Compound & Symmetry & System & Theory & Result & experimental value \\
\hline
trigonal ordered InSe0.75S0.25 & P3m1 & -0.75% (0001) biaxial strain & PBE+D3(BJ) & a-axis length 3.953 angstrom; unit-cell edge length c 16.64 angstrom; theoretical density 5.370 g cm⁻³; mean nearest-neighbor separation 2.617 angstrom; shortest Se nearest-neighbour distance 2.637 angstrom; maximum distance from Se to its first-shell neighbors 2.640 angstrom & - \\
tetragonal MoNbW2 & P4mm & - & PBEsol & a-axis length 3.172 angstrom; unit-cell edge length c 6.361 angstrom; theoretical density 14.44 g cm⁻³; mean nearest-neighbor separation 2.740 angstrom & - \\
monoclinic Al2Cu2Se3Te & C2 & +0.8% axial strain in the [100] direction & PBE & a-axis length 12.81 angstrom; lattice parameter b 5.740 angstrom; unit-cell edge length c 5.762 angstrom; theoretical density 4.774 g cm⁻³; mean nearest-neighbor separation 2.462 angstrom; shortest Al nearest-neighbour distance 2.440 angstrom & - \\
tetragonal GdSn3 & P4/mmm & - & PBEsol & a-axis length 4.646 angstrom; unit-cell edge length c 4.644 angstrom; theoretical density 8.503 g cm⁻³; mean nearest-neighbor separation 3.285 angstrom & - \\
hexagonal MoN & P63/mmc & - & PBE & a-axis length 2.861 angstrom; unit-cell edge length c 11.40 angstrom; theoretical density 9.033 g cm⁻³; mean nearest-neighbor separation 2.167 angstrom; minimum nearest-neighbour distance for Mo 2.151 angstrom & MoN (hexagonal): density 9.18 g/cm³ (theoretical (full) density) \\
Hf2NbTiO8 & P-42m & -0.8% uniaxial strain along [001] & PBE & a-axis length 5.100 angstrom; unit-cell edge length c 4.972 angstrom; theoretical density 8.037 g cm⁻³; mean nearest-neighbor separation 1.969 angstrom; shortest Nb nearest-neighbour distance 2.002 angstrom; maximum distance from Nb to its first-shell neighbors 2.002 angstrom & - \\
NASICON-type O12P3RbSn2 & - & - & r2SCAN & a-axis length 8.334 angstrom; unit-cell edge length c 24.11 angstrom; theoretical density 4.176 g cm⁻³; mean nearest-neighbor separation 1.660 angstrom; shortest Sn nearest-neighbour distance 2.024 angstrom; maximum distance from Sn to its first-shell neighbors 2.047 angstrom & a = 8.34, c = 24.007 Å (293 K, diffraction), density 4.187 g/cm³ (NASICON type, single crystal, 298 K, X-ray density, single-crystal X-ray diffraction) \\
cubic GaMn3 & Pm-3n & -0.5% axial strain in the [111] direction & PBEsol & a-axis length 4.478 angstrom; theoretical density 8.677 g cm⁻³; mean nearest-neighbor separation 2.305 angstrom; shortest Ga nearest-neighbour distance 2.502 angstrom; maximum distance from Ga to its first-shell neighbors 2.504 angstrom; average strain perpendicular to the loading direction 0.190 % & unstrained GaMn3 (tetragonal, I4/mmm): density 7184 kg/m³ (300 K, from X-ray cell) \\
Hg4As & R-3m & - & PBEsol & a-axis length 3.059 angstrom; unit-cell edge length c 41.25 angstrom; theoretical density 13.07 g cm⁻³; mean nearest-neighbor separation 3.059 angstrom & - \\
α-P2Zn & - & - & PBEsol & a-axis length 5.027 angstrom; unit-cell edge length c 18.37 angstrom; theoretical density 3.644 g cm⁻³; mean nearest-neighbor separation 2.226 angstrom & a = 5.08, c = 18.69 Å (primitive tetragonal, X-ray diffraction), density 3.51 g/cm³ (tetragonal) \\
Al2GeI2Pb & - & two-dimensional (2D) nanosheet & PBE & a-axis length 4.088 angstrom; mean nearest-neighbor separation 2.865 angstrom; thickness between the outermost atoms 8.587 angstrom & - \\
rhombohedral Cd3S3SeZn & R3m & - & PBEsol & a-axis length 8.143 angstrom; unit-cell edge length c 10.03 angstrom; theoretical density 4.995 g cm⁻³; mean nearest-neighbor separation 2.422 angstrom; shortest Se nearest-neighbour distance 2.447 angstrom; maximum distance from Se to its first-shell neighbors 2.602 angstrom & - \\
trigonal HfTe6TiZr & P3m1 & - & PBE+D3(BJ) & a-axis length 3.816 angstrom; unit-cell edge length c 19.45 angstrom; theoretical density 7.333 g cm⁻³; mean nearest-neighbor separation 2.836 angstrom; shortest Hf nearest-neighbour distance 2.860 angstrom; maximum distance from Hf to its first-shell neighbors 2.860 angstrom & - \\
trigonal Cd3Hg3S5Se & P3m1 & -2% (0001) biaxial strain & r2SCAN & a-axis length 4.129 angstrom; unit-cell edge length c 20.98 angstrom; theoretical density 6.315 g cm⁻³; mean nearest-neighbor separation 2.551 angstrom; shortest S nearest-neighbour distance 2.534 angstrom; maximum distance from S to its first-shell neighbors 2.559 angstrom & - \\
CsGaS2-mC16 & C2/c & - & PBE & a-axis length 7.732 angstrom; lattice parameter b 12.39 angstrom; unit-cell edge length c 6.007 angstrom; theoretical density 3.342 g cm⁻³; mean nearest-neighbor separation 2.675 angstrom; β angle of the conventional unit cell 112.9 ° & a = 10.572, b = 10.571, c = 16.085 Å (monoclinic TlGaSe2 type, layered, single crystal, 293 K, single-crystal XRD, on the paper's own axes) \\
CdMnTe2 & P-3m1 & - & PBEsol & a-axis length 4.136 angstrom; unit-cell edge length c 6.800 angstrom; theoretical density 6.965 g cm⁻³; mean nearest-neighbor separation 2.892 angstrom & - \\